{"formula": "Ca₄AuBiO", "sg": "I4mm, no. 107", "xc": "r²SCAN+rVV10", "calculated energy gap [eV]": 0.00}
{"formula": "ZrNi4Ga3", "sg": "R-3m", "xc": "r2SCAN", "calculated energy gap [eV]": 0.00}
{"formula": "K₂CaNb₂O₇", "sg": "I4/mmm, no. 139", "xc": "HSE06", "calculated energy gap [eV]": 2.89}
{"formula": "C₉H₉Cl₂N₃O₃S", "sg": "P1̄, no. 2", "xc": "HSE06", "calculated energy gap [eV]": 5.00}
{"formula": "CsPuSnSe₃", "sg": "P2₁/m, no. 11", "xc": "HSE06", "calculated energy gap [eV]": 1.44}
{"formula": "La₂Rh₂PtSi₃", "sg": "Amm2, no. 38", "xc": "r2SCAN", "calculated energy gap [eV]": 0.00}
{"formula": "EuMoO₄F", "sg": "P2₁/c, no. 14", "xc": "HSE06", "calculated energy gap [eV]": 3.59}
{"formula": "K2Mg2Ge2O7", "sg": "P-31m", "xc": "HSE06", "calculated energy gap [eV]": 5.45}
{"formula": "Ba₃PaZr₂O₉", "sg": "P3̄m1, no. 164", "xc": "HSE06", "calculated energy gap [eV]": 1.02}
{"formula": "C₆H₁₂MgO₁₄P₂", "sg": "P1̄, no. 2", "xc": "HSE06", "calculated energy gap [eV]": 4.72}
{"formula": "Sr₂Ag₂AsP", "sg": "P6̄m2, no. 187", "xc": "HSE06", "calculated energy gap [eV]": 0.60}
{"formula": "β-strontium cyanamide", "xc": "HSE06", "calculated energy gap [eV]": 4.38}
{"formula": "Ca₂Sb₂S₅", "sg": "P2₁/c, no. 14", "xc": "HSE06", "calculated energy gap [eV]": 2.14}
{"formula": "Ba₂ZrS₄", "sg": "I4/mmm, no. 139", "xc": "r²SCAN+rVV10", "calculated energy gap [eV]": 0.89}
{"formula": "wurtz-stannite AgCd₂GaS₄", "xc": "HSE06", "calculated energy gap [eV]": 2.22, "measured": "optical gap 2.15 eV (orthorhombic, 300 K)"}
{"formula": "BaMgBiF", "sg": "P4/nmm", "xc": "HSE06", "calculated energy gap [eV]": 1.50, "measured": "band gap 0.9 eV (LaOAgS-type (1111) tetragonal, powder, diffuse reflectance)"}